WC predicts that the (010) surface of In3PAsSb in Imm2 (10.9 Å film) has an electron affinity of 4.04 eV.

HSE06@PBE gives a (110)-oriented monoclinic LiAsSe₂ surface in C2/m (16.2 Å slab) (remark: doubtful: the cells may differ in a second way, such as a distortion that only some of them made, so their differences needn't come from the stated change) an electron affinity of 4.61 eV.

r²SCAN+rVV10 predicts that the (11-20) surface of Si2GeSn in R3m (8.2 Å film, hydrogen-capped) has an electron affinity of 3.32 eV.

DFT (LDA) predicts that a two-dimensional crystal of ε-InSe in P6̄m2 (number of layers: 2) has an electron affinity of 4.94 eV. Measurements on InSe (layered, R3m) find an electron affinity of 4.45 eV (few layers).

rev-vdW-DF2 predicts that a two-dimensional crystal of Hf₃ZrSe₆S₂ has an electron affinity of 5.37 eV.

DFT-PBE predicts that a (110)-oriented rocksalt NaI surface (11.3 Å slab) has an electron affinity of 2.47 eV. Experimentally, NaI (Fm-3m) has an electron affinity of 1.5 eV.

PBEsol+D3(BJ) gives a (112̄0)-oriented trigonal tin germanide SnGe surface in P3m1 (4.3-Å-thick slab passivated with hydrogen) an electron affinity of 3.41 eV.

r²SCAN+D3(BJ) gives a two-dimensional crystal of 4H-GaSe (number of layers: 1) an electron affinity of 3.62 eV. In experiments on GaSe (phase not stated), the electron affinity is 3.35 eV.

DFT-r2SCAN gives a two-dimensional crystal of monoclinic W₂Mo₃S₃Se₇ in Cm (number of layers: 2) (remark: doubtful) an electron affinity of 4.19 eV.

DFT-PBEsol gives a (010)-oriented monoclinic In₂GaSb₂As surface in Cm (9.0 Å slab) an electron affinity of 3.79 eV.

DFT-PBEsol gives the (010) surface of Al4P3As in Cm (5.9 Å film) an electron affinity of 5.23 eV.

HSE06@PBE gives a two-dimensional crystal of 1T-HfS₂ in P3̄m1 (number of layers: 5) an electron affinity of 4.88 eV.